Y2Pt2Sn (Immm, No. 71); r2SCAN+rVV10; V/N 21.7 Å^3/atom
ScRhFeCd (I-4m2, No. 119); PBEsol; V/N 15.5 Å^3/atom
WSi2C3 (Imm2, No. 44), +1.5% uniaxial strain along [001]; HSE06; V/N 11.2 Å^3/atom
CsK2Bi (Fm-3m, No. 225); PET-OMAD-S (machine-learned potential); V/N 41.0 Å^3/atom
ordered Mg0.5Hg0.5O (R-3m, No. 166); HSE06; V/N 13.5 Å^3/atom
ordered ZrTa0.5Nb2.5Se6 (P1, No. 1); r2SCAN; V/N 24.4 Å^3/atom
Al6Si5 (R-3c, No. 167), -2.4% biaxial strain in the (0001) plane; r2SCAN; V/N 18.6 Å^3/atom
AgIn3As2S2 (P-4m2), at 3 GPa; MACE-MPA-0 (machine-learned potential); V/N 26.3 Å^3/atom
zinc-blende cadmium(II) telluride (F-43m, No. 216); r2SCAN+D4; V/N 34.8 Å^3/atom [measured: volume 34.01 Å³/atom (diffraction)]
CsNaZrF6 (P312, No. 149); optB88-vdW; V/N 21.1 Å^3/atom
tetragonal barium dioxide (I4/mmm, No. 139); PET-MAD-S 1.6 (machine-learned potential); V/N 16.5 Å^3/atom [measured: volume 16.33 Å³/atom (diffraction)]
zinc-blende cobalt mononitride; r2SCAN; V/N 9.4 Å^3/atom
TeAsCl (P63mc), -2.4% uniaxial strain along [1-100]; r2SCAN+D3(BJ); V/N 26.5 Å^3/atom
NbNi2Al3 (P4/mmm); LDA; V/N 13.0 Å^3/atom
NaCuGaBO4 (I-4); HSE06; V/N 10.1 Å^3/atom
KAlSeS (C2); PBEsol; V/N 31.5 Å^3/atom
La2Ni (I4/mcm); MS0; V/N 26.2 Å^3/atom
Na2CaSnCl6 (R3, No. 146); B3LYP+SOC; V/N 28.5 Å^3/atom
NiAs-type niobium(II) sulfide, +1% uniaxial strain along [1-100]; MACE-MPA-0 (machine-learned potential); V/N 15.8 Å^3/atom [measured: unstrained NbS (P63/mmc): volume 15.42 Å³/atom (diffraction)]
CoPtSi4 (P4/mmm, No. 123), at 9 GPa; PBEsol; V/N 13.4 Å^3/atom
Cd2Zn2SeTe3 (P-4m2); vdW-DF; V/N 33.4 Å^3/atom
SrLa2ZnO5 (I4/mcm, No. 140); PBEsol; V/N 14.5 Å^3/atom
CGe7 (Pmm2, No. 25); PET-OMat-S (machine-learned potential); V/N 20.4 Å^3/atom
Au3Cu5 (Cmmm, No. 65), -2.4% biaxial strain in the (001) plane; r2SCAN; V/N 13.6 Å^3/atom